Calculated properties

Formula	Symmetry	System	Theory	Remark	Result	experiment
tetragonal zinc fluoride	-	Hg atom occupying a Zn lattice site (Hg_Zn), 1 in 16	PBE0@PBE	-	calculated largest E_g near the Fermi energy 6.082 eV; calculated highest occupied to lowest unoccupied eigenvalue gap 6.082 eV	undoped ZnF2 (P42/mnm): band gap 7.0 eV
cobalt gold silicide (CoAuSi4)	C2/m	under -0.8% of biaxial strain in the (10-10) plane (on the ordered crystal's own axes)	GGA-PBE	-	near-Fermi-level density of states (DOS, window half-width ≈ 0.4 eV) 0.348 states/eV per atom	-
FeB-type YNi	-	(010) surface, 6.1 Å film	r²SCAN	doubtful: it includes the strain energy of another functional's geometry	surface energy 1.39 J/m2	-
niccolite (nickel arsenide)	-	(11-20) surface, 3.6 Å film	r²SCAN	doubtful: it includes the strain energy of another functional's geometry	surface energy 0.65 J/m2	-
platinum nickel aluminum arsenide (PtNiAlAs)	Pmn21	(100) surface, 3.7 Å film	GGA-PBE	-	surface energy 1.00 J/m2	-
ordered TiGe0.25Si1.75	C2	neutral vacant Ti site (Va_Ti) (site 3 of 3), 24-atom cell, from the pure elements	MACE-MPA-0 (machine-learned potential)	-	energy of formation 3.39 eV	-
Bi4Sb2Te9	-	Ti substituting for Sb in a sheet, 1 in 4	HSE	-	total spin moment m_s of the cell 1 μB; largest atomic spin magnetic moment 0.888 μB	-
arsenic trisulfide	-	nanosheet	GGA-PBE	-	IP 5.79 eV	-
copper indium aluminum oxide (Cu3In2AlO6)	C2/m	(100) surface, 14.1 Å film	GGA-PBEsol	-	IP 5.71 eV	-
4H-germanium	-	(0001) surface, 6.7 Å film, hydrogen-capped	DFT-LDA	-	calculated band-gap energy 0.51 eV	-
copper(II) bromide	-	nanosheet	GGA-PBE	-	near-Fermi-level density of states (DOS, window half-width ≈ 0.4 eV) 0.554 states/eV per atom; spin polarisation near the Fermi level -7.86 %; largest atomic spin magnetic moment 0.314 μB	-
β-MnO2	P42/mnm	-	GGA-PBEsol	-	near-Fermi-level density of states (DOS, window half-width ≈ 0.4 eV) 0.277 states/eV per atom; largest atomic spin magnetic moment 2.425 μB	ordered moment 2.34 μB (for Mn)